Crystal	Space group	Case	Method	Remark	Conduction-band effective mass [m0]	observed
Ta2O5	Cmmm, No. 65	+4.5% uniaxial strain along [100]	PBEsol	doubtful	0.39	-
vacancy-ordered double perovskite Rb2SnCl6	-	-	PBE	-	0.58	-
Cs2PdF6	Fm-3m, No. 225	-	PBEsol	-	3.13	-
rock salt AlN	-	-	PW91	-	0.39	-
ZnVAsO6	Cm	-	vdW-DF	-	2.77	-
Na2Zn2O3	P43212, No. 96	-1% biaxial strain in the (100) plane	LDA	-	0.25	-
MgZnTe2	P-4m2, No. 115	+2.4% biaxial strain in the (110) plane	LDA	-	0.10	-
La2ScAlO6	I4/m, No. 87	-0.8% biaxial strain in the (001) plane	r2SCAN	-	0.66	-
rock salt AgCl	-	-1.5% uniaxial strain along [110]	PBEsol	-	0.25	unstrained AgCl (Fm-3m): electron mass 0.302 m_e
cubic BaSnO3	Pm-3m, No. 221	-0.5% uniaxial strain along [001]	GLLB-SC	-	0.21	BaSnO3 (Pm-3m): electron mass 0.35 m_e (film, 9e+19 carriers per cm³, La-doped, heteroepitaxial on SrTiO3, IR spectroscopy)
W3S5Se	-	sheet, +2.25% uniaxial strain along a shortest lattice vector, other dimensions held	GFN1-xTB (tight binding)	-	0.39	-
cubic perovskite PbSnO3	Pm-3m, No. 221	-	PBE	-	0.23	-